DFT results

perite (PbBiO2Cl) / HSE06+D3 / net moment: 0.0 μB per atom
ilmenite NaBiO3 / r²SCANh / net moment: 0.0 μB per atom
LuBiF6 [#174] / r²SCAN+rVV10 / net moment: 0.0 μB per atom
Y5Al3 [#193] / GGA-PBE / net moment: 0.0 μB per atom
FrTlSnBr6 [F-43m] / HSEsol / net moment: 0.0 μB per atom
Zr2I3Br [#8] / r²SCANh / net moment: 0.0 μB per atom
NaFeO2 [P3121] / GGA-PBE / net moment: 0.0 μB per atom [experiment: NaFeO2 (R-3m): saturation moment per atom 1.25 μB (in a saturating field, pulsed-field magnetization to 25 T)]
Ho4OsZn3 [Cmmm] / r²SCAN (remark: 4f moments left out) / net moment: 0.0 μB per atom
CuZn2GaTe4 [#121] / r²SCAN+rVV10 / net moment: 0.0 μB per atom
LuRu [Pm-3m] / GGA-PBE / net moment: 0.0 μB per atom
BaSrTiO4 [#4] / r²SCAN / net moment: 0.0 μB per atom
RaAgF6 [#2] / r²SCAN / net moment: 0.0 μB per atom
WIr3 [#194] / GGA-PBE / net moment: 0.0 μB per atom
SrCoO2 [#62] / r²SCAN+U / net moment: 0.0 μB per atom
Ca5SnBr6 [#12] / r²SCAN+rVV10 / net moment: 0.0 μB per atom
RbCoCrF6 [F-43m] / r²SCAN / net moment: 0.0 μB per atom